Computed values

Formula & Space group & Case & lab value & Method & Remark & Calculated band-gap energy [eV] \\
\hline
orthorhombic ordered Sn$_{0.5}$Si$_{1.5}$GeC & Pmm2 & - & - & PW91+SOC & - & 0.00 \\
rhombohedral magnesium silicon nitride (MgSiN$_{2}$) & R$\bar{3}$m & - & MgSiN2 (wurtzite-type superstructure, orthorhombic, Pna21): band gap = 5.6 eV (powder, X-ray absorption and emission spectroscopy) & PBE0@PBE & - & 6.26 \\
rhombohedral CePbGa$_{2}$O$_{6}$ & R32 & under uniaxial strain of -2.25% in the [0001] direction & - & DFT-HSE06 & - & 1.39 \\
cubic BTO & - & - & band gap = 3.41 eV (thermal gap from high-temperature equilibrium conductivity (above 600 C), conductivity minimum vs PO2) & WC & - & 1.73 \\
orthorhombic ordered In$_{0.6}$Ga$_{0.4}$P$_{0.6}$As$_{0.4}$ & Imm2 & - & - & DFT-PBE & doubtful: the gap is so narrow that the bands may be crossed or inverted & 0.14 \\
trigonal Co$_{2}$Ni$_{2}$CuPd & P3m1 & under uniaxial strain of +2% in the [0001] direction & - & DFT-PBE & - & 0.00 \\
trigonal W$_{2}$ZrN$_{3}$ & P3m1 & - & - & r2SCAN+D3(BJ)+SOC & - & 0.00 \\
cubic silver(I) iodide (AgI) & Fm$\bar{3}$m & - & AgI (wurtzite, P63mc): band gap = 2.8 eV (300 K) & HSE06@PBE & - & 1.50 \\
α-GeTe & R3m & +2.25% biaxial strain in the (0001) plane & unstrained GeTe (distorted rock salt, R3m): band gap = 0.6 eV & DFT-PBE & - & 0.69 \\
rhombohedral ordered In$_{0.5}$AlGa$_{0.5}$S$_{3}$ & R3 & ε$_{biax}$ = +1.2% in the (11$\bar{2}$0) plane & - & AM05 & - & 1.70 \\
monoclinic ordered GeS$_{0.5}$Se$_{1.5}$ & C2 & ε$_{biax}$ = +2% in the (100) plane & - & GW (G0W0 from PBE) & - & 2.79 \\
rhombohedral HfZrCSe & R3m & - & - & DFT-PBEsol & - & 0.00 \\